We ran LDA on ordered Mg0.5Zn0.5O (P-4m2) (biaxial ε∥ = -2%, (001) plane) and found that its strain energy Es is 3.162 meV per atom and its average of the two in-plane principal stresses (tension taken as positive) is -2.194 GPa.
When ordered Si0.75Sn0.25 (P-4m2) (biaxial ε∥ = +0.8%, (001) plane) is calculated with MACE-MPA-0 (machine-learned potential) (remark: without LO-TO splitting), the highest phonon wavenumber at q = 0 (without LO–TO splitting) is 392 cm⁻¹.
When HfNbVMoO8 (Pmmm) is calculated with PET-OMat-S (machine-learned potential) (remark: without LO-TO splitting), the highest phonon wavenumber at q = 0 (without LO–TO splitting) is 749 cm⁻¹.
When L1₀-ordered AgAu (biaxial ε∥ = -0.5%, (100) plane) is calculated with LDA (VWN), the N(E) within ~0.2 eV of EF is 0.249 states/eV per atom and the avg. Fermi velocity vF is 11.28 10⁵ m/s.
We ran LDA on SnF2Br2 (Cmmm) (-2.4% biaxial strain in the (010) plane) (remark: doubtful) and found that its directionally averaged hole effective mass (harmonic mean) is 1.614 m₀.
When ordered Mo0.5W0.5S3 (P4mm) is calculated with PET-MAD-S 1.6 (machine-learned potential) (remark: doubtful: it relaxed to a cell whose proportions differ from the given one's by over 8%), the elastic stiffness coefficient c44 is 9.71 GPa, the Poisson's ratio (Hill) is 0.274, the longitudinal wave velocity of the polycrystalline aggregate is 4.675 km s⁻¹, the S-wave velocity of the polycrystalline material is 2.610 km s⁻¹ and the Debye characteristic temperature from elastic data is 284.5 K.
When Pb3S2Se (P-3m1) (+1.5% [0001] uniaxial strain) is calculated with PBEsol, the minimum optical phonon frequency ω_min at the Γ point (imaginary modes negative) is 45.73 cm⁻¹.
When Co3PdSi4 (R3) (+1.5% [0001] uniaxial strain, lateral dimensions fixed) is calculated with r2SCAN, the N(E) within ~0.2 eV of EF is 0.419 states/eV per atom, the strain energy Es is 2.857 meV per atom and the uniaxial stress (tension positive) is 5.177 GPa.
As measured, Mg (P63/mmc) has a volume of 23.79 Å³/atom (diffraction). We ran MACE-MPA-0 (machine-learned potential) on magnesium (Mg) (Im-3m) and found that its V/N is 22.7 Å³/atom.
When Cd2MgO6Zn3 (P3m1) (biaxial ε∥ = +2%, (0001) plane) is calculated with LDA, the calculated minimum direct band gap is 0.220 eV.
We ran r2SCAN+D4 on Al4N3Sb (Cm) (with the lattice vectors of Al4AsN3) and found that its N(E) within ~0.2 eV of EF is 0.133 states/eV per atom.
We ran PBE on Ge5SiN8 (Pm) (+1% uniaxial strain along [001]) and found that its first-shell Ge bond distance (max.) is 1.894 Å and its average Poisson strain is -0.292 %.
We ran PBEsol on MoNbP3Ta (P3m1) and found that its lattice parameter along the a axis is 3.261 Å, its lattice parameter c is 9.801 Å, its ρ is 8.512 g/cm3, its mean nearest-neighbour distance is 2.482 Å, its shortest Ta–X distance (X in the first shell) is 2.511 Å and its first-shell Ta bond distance (max.) is 2.516 Å.
We ran PBE on ordered Zn2Sn0.5Si0.5O4 (F-43m) and found that its bulk modulus B is 157 GPa.
We ran MACE-MPA-0 (machine-learned potential) on ordered Hf0.5Zr0.5GeN2 (Pmm2) and found that its minimum optical phonon frequency ω_min at the Γ point (imaginary modes negative) is -205.3 cm⁻¹.
When ordered Ta0.5Nb0.5N (Imm2) is calculated with WC, the N(E) within ~0.2 eV of EF is 0.077 states/eV per atom.